Calculated properties

[HSE06] HgNaTe (C2/m, no. 12) (remark: doubtful: it relaxed to a cell whose proportions differ from the given one's by over 8%): calculated lowest direct bandgap = 1.835 eV, direction-averaged hole mass mh (harmonic mean) = 0.361 m_0
[PBEsol] Cd₃SeTe₅Zn₃ (P3m1, no. 156) (remark: doubtful: the gap is so narrow that the bands may be inverted): me* = 0.07 m_0
[HSE06] Al₂CoNi (P4/mmm, no. 123): density of states N(E) averaged over approximately EF ± 0.2 eV = 0.228 states/eV per atom, average Fermi velocity = 8.059 10⁵ m/s
[r²SCAN] CoInS₇Y₃ (P6₃, no. 173): maximum site-projected spin moment = 1.818 μ_B
[mBEEF] C₆Mo₂Si₃V (P3m1, no. 156), +3% uniaxial strain along [1-100]: calculated VBM–CBM gap = 0.0 eV
[LDA] C₆H₄S₄ (P2₁/c, no. 14), at 3 GPa: calculated lowest direct bandgap = 0.920 eV
[SCAN] LaSc3Se6 (Imm2): calculated VBM–CBM gap = 1.0 eV
[HISS+SOC] GePtSiTi₂ (I4/m, no. 87): density of states N(E) averaged over approximately EF ± 0.4 eV = 0.389 states/eV per atom
[HSE03+SOC] BaIn₆Si₂ (P4/mmm, no. 123), on the lattice of BaIn6Al2: calculated VBM–CBM gap = 0.0 eV
[HSE06] Bi₂O₆Te (Aea2, no. 41), -1.5% biaxial strain in the (001) plane: calculated lowest direct bandgap = 2.874 eV
[LDA] O₆SnV₂ (P-31m, no. 162), spins alternating (11-20) planes: net spin moment = 0.0 μ_B/atom
[MACE-MPA-0 (machine-learned potential)] Mo₃Ta₃W₂ (Pmmm, no. 47): V/N = 17 Å³/atom
[HSE06] C₄Ca₃MgN₈ (R-3m, no. 166): V/N = 14 Å³/atom
[DSH+SOC] C10H10F6BrN2P (C2/m): calculated lowest direct bandgap = 7.588 eV
[EAM (force field)] Fe2Co7Pt3 (Cm), -2% biaxial strain in the (001) plane: E(ε) − E(0) = 9.906 meV atom⁻¹, average in-plane stress (σxx + σyy)/2 (tensile > 0) = -6.959 GPa
[MEAM (force field)] Co₂Cr (Cm, no. 8), at 8 GPa: V/N = 11 Å³/atom
[r²SCAN] C₂In₁₂NP₃ (P1, no. 1): density of states N(E) averaged over approximately EF ± 0.4 eV = 0.245 states/eV per atom
[r²SCAN] MoNb₂Ti (P4/mmm, no. 123), +1% uniaxial strain along [001]: length of lattice vector a = 3.204 Å, length of lattice vector c = 6.694 Å, ρ_calc = 7.966 g cm⁻³, nearest-neighbor distance averaged over all atoms = 2.789 Å, shortest Ti–neighbor distance in the first coordination shell = 2.875 Å, longest Ti bond length in the first coordination shell = 3.347 Å
[N12] Zr2Mn6B (Fm-3m): density of states N(E) averaged over approximately EF ± 0.2 eV = 1.077 states/eV per atom, spin polarization near the Fermi level = -33.46 %, maximum site-projected spin moment = 1.765 μ_B
[LDA] Cs2InBr5 (P4/mmm) (remark: doubtful): direction-averaged hole mass mh (harmonic mean) = 0.953 m_0
[MACE-MPA-0 (machine-learned potential)] NaO₂Tb (R-3m, no. 166) (remark: without LO-TO splitting): maximum zone-center phonon frequency (no LO-TO splitting) = 458 1/cm
[r²SCAN+D3(BJ)] C₁₆H₁₅ (P-1, no. 2), at 2 GPa: V/N = 8 Å³/atom
[mBEEF] AcAgO₆Te (P312, no. 149): V/N = 15 Å³/atom
[SevenNet-l3i5 (machine-learned potential)] Co₃Pd₅Ti (Imm2, no. 44): lowest optical phonon frequency at Γ (imaginary shown as negative) = 93.11 1/cm
[r²SCAN] CaO₈PbY₄ (F-43m, no. 216): direction-averaged hole mass mh (harmonic mean) = 2.020 m_0, GH = 39.19 GPa, Hill Young's modulus EH = 105.9 GPa, elastic stiffness c11 = 162.6 GPa, elastic stiffness c12 = 97.09 GPa
[PET-MAD-S 1.6 (machine-learned potential)] CRu₆Zr₂ (Fm-3m, no. 225): formation energy per atom = -0.3 eV/atom
[HSE06] famatinite-type As₄GaIn₃ (I-42m, no. 121), +3% uniaxial strain along [001]: calculated lowest direct bandgap = 0.406 eV; vs experimental value: unstrained In0.75Ga0.25As (alloy, F-43m): band gap 0.57 eV (12 K, band-to-band photoluminescence peak)
[HSE06] B₂Ga₃P₂Sb₃ (I-4m2, no. 119) (remark: doubtful): calculated VBM–CBM gap = 0.3 eV
[HSE06+D3] C₉H₈BrNO₂ (P-1, no. 2), at 2 GPa: length of lattice vector a = 6.652 Å, length of lattice vector b = 6.674 Å, length of lattice vector c = 9.484 Å, ρ_calc = 2.043 g cm⁻³, nearest-neighbor distance averaged over all atoms = 1.182 Å, shortest H–neighbor distance in the first coordination shell = 1.076 Å; vs experimental value: C9H8BrNO2 (P-1): a = 6.979, b = 7.412, c = 9.766 Å (single crystal, 296 K, single-crystal X-ray diffraction, on the paper's own axes)
[PBEsol] MnPd₆V (P4/mmm, no. 123), at 10 GPa: density of states N(E) averaged over approximately EF ± 0.2 eV = 0.634 states/eV per atom, spin polarization near the Fermi level = 36.76 %, GH = 99.88 GPa, Hill Young's modulus EH = 264.4 GPa, elastic stiffness c11 = 326.5 GPa, elastic stiffness c12 = 214.5 GPa
[HSE06+D3] Cl₆InSc (C2, no. 5): compression modulus = 13 GPa
[rVV10] Se₄Te₂W₂Zr (P3m1, no. 156): density of states N(E) averaged over approximately EF ± 0.2 eV = 0.417 states/eV per atom